Crystal  Symmetry  Functional  Atomic volume [Å^3/atom]  expt.
B2 MgAg  Pm-3m  MACE-MPA-0 (machine-learned potential)  18.5  volume 18.16 Å³/atom (diffraction)